Calculated properties

Calculations on Ni3S2 (R32) with PBEsol yield a DOS within ~0.2 eV of EF of 0.377 states/eV per atom.
Calculations on Y₂IrCuC (P4/mmm, #123) with LDA yield a formation energy of -0.44 eV/atom.
With PBEsol, we obtain for Pd₃Rh (Pm3̄m, #221) a resistivity ρ at 300 K of 7.4 uOhm cm.
With PBEsol+DMFT, we obtain for zinc titanium nitride (I4̄2d, #122) (+1.5% (001) biaxial strain) a highest long-lived on-site d-electron moment in the paramagnetic (PM) phase of 0.071 μB and a max. instantaneous d moment of 1.341 μB.
Calculations on Ge₂AlTaO₆ (Pmm2, #25) with HSE06 yield a formation energy of -2.10 eV/atom.
With r²SCAN, we obtain for AgYSn2 (P4/mmm) a formation energy of -0.45 eV/atom.
Calculations on HfZrC (P3m1, #156) with PBEsol yield an atomic volume of 16.5 Å³ per atom.
Calculations on NaMg₂AlS₄ (I4̄2m, #121) with rSCAN yield a formation energy of -1.54 eV/atom.
Calculations on NaAgLiRhH₆ (F4̄3m, #216) with r2SCAN+D3(BJ)-ATM yield a mean electronic dielectric constant ε∞ of 5.091, an isotropically averaged refractive index n(λ → ∞) of 2.256 and a Δn (ne − no) of 0.000.
With HSE12, we obtain for Pb₄Sn₂S₂Te₃Se (C2, #5) an atomic volume of 30.6 Å³ per atom.
With r²SCAN, we obtain for NiPdAgIn (Pmmm) (remark: doubtful) a mean Fermi velocity ⟨vF⟩ of 5.021 10⁵ m/s.
Calculations on As₄Se₃SCl₄ (Cm, #8) with optB88-vdW yield a reciprocal of the direction-averaged inverse hole effective mass of 1.552 m_e.
With PET-OMat-S (machine-learned potential), we obtain for Mn₃Ga₂Al (Cmmm, #65) (remark: without LO-TO splitting) a highest Γ-point phonon frequency of 317 1/cm.
Calculations on alpha-platinum dioxide (P6₃mc, #186) (+2% biaxial (0001) strain at constant perpendicular cell length) with B3LYP yield a computed band gap of 2.98 eV. In the lab, PtO2 (P-3m1) shows a band gap of 1.8 eV (nanostructure, quoted from Jin et al.).
With rVV10, we obtain for NbPtMo2S8 (P-6m2) a formation energy of -0.72 eV/atom.
Calculations on Yb6NbO12 (R-3) (on the lattice of Y6NbO12) with MACE-MPA-0 (machine-learned potential) yield a lowest q = 0 optical phonon frequency ν_opt (minus sign if imaginary) of 55.34 1/cm.
With MACE-MPA-0 (machine-learned potential), we obtain for AgSc₄Zr (P4/mmm, #123) a C44 of 44.25 GPa, a VRH Poisson's ratio of 0.259, a vL (polycrystal) of 4.519 km s⁻¹, a transverse sound velocity vt of the polycrystalline aggregate of 2.578 km s⁻¹ and an elastic Debye temperature θD of 299.2 K.
With WC, we obtain for Au₂ZnSb (R3m, #160) a DOS within ~0.2 eV of EF of 0.361 states/eV per atom and a mean Fermi velocity ⟨vF⟩ of 8.811 10⁵ m/s.
Calculations on gamma-InSe (R3m) (at 3 GPa) with HSE06+D3(BJ) yield an atomic volume of 26.1 Å³ per atom.
Calculations on W₅Mo₄ (I4/mmm, #139) (-3% (100) biaxial strain) with PET-OMAD-S (machine-learned potential) (remark: without LO-TO splitting) yield a highest Γ-point phonon frequency of 265 1/cm.
With r²SCAN, we obtain for SrMo2Si2C (P4/mmm) (+2.4% shear strain between [100] and [001]) a lowest q = 0 optical phonon frequency ν_opt (minus sign if imaginary) of 137.8 1/cm.
With LDA, we obtain for HfAu₄Zn (P1̄, #2) a DOS within ~0.4 eV of EF of 0.319 states/eV per atom.
With PET-OMat-S (machine-learned potential), we obtain for Ag4Sn2S2Te3Se (P1) an atomic volume of 30.0 Å³ per atom.
With mBJ, we obtain for Tl2AgBiCl6 (Fm-3m) a reciprocal of the direction-averaged inverse hole effective mass of 0.465 m_e.
With PBEsol, we obtain for Ti₂InC (P6₃/mmc, #194) (+1.2% (101̄0) biaxial strain) a resistivity ρ at 300 K of 12.3 uOhm cm. Experimentally, unstrained Ti2InC (P63/mmc) has a resistivity of 20 μΩ cm (polycrystal, 295 K).
Calculations on BaAuCu (P6̄m2, #187) with PBEsol yield a ρ × λ (directional average) of 21.49 10⁻¹⁶ Ω m², a ρλ perpendicular to the c-axis of 18.76 10⁻¹⁶ Ω m², a ρλ along the c-axis of 30.31 10⁻¹⁶ Ω m², a VRH Poisson's ratio of 0.326, a vL (polycrystal) of 3.023 km s⁻¹ and a transverse sound velocity vt of the polycrystalline aggregate of 1.536 km s⁻¹.
With BEEF-vdW, we obtain for GdY₃O₄F₄ (Cm, #8) a largest local spin magnetic moment μ_spin of 6.759 μB.
Calculations on BSCl (P2₁/m, #11) with rVV10 yield an atomic volume of 18.6 Å³ per atom.
Calculations on B₅NAs₄ (Imm2, #44) with PBEsol yield an atomic volume of 11.9 Å³ per atom.
Calculations on CaYS₂ (P6₃/mmc, #194) with PBEsol yield a resistivity ρ at 300 K of 25.4 uOhm cm.
With HSE06, we obtain for ordered Hg₀.₂₅Cd₀.₇₅Te (Amm2, #38) a computed band gap of 1.00 eV. As measured, Hg0.25Cd0.75Te (alloy, F-43m) has an optical gap of 1.15 eV (film, electrodeposited as x = 0.72, annealed at 300 C with Hg loss, optical absorption).
With HSE06, we obtain for In₄AlP₄Sb (Imm2, #44) (under uniaxial strain of +0.75% in the [010] direction) (remark: without LO-TO splitting) a highest Γ-point phonon frequency of 397 1/cm.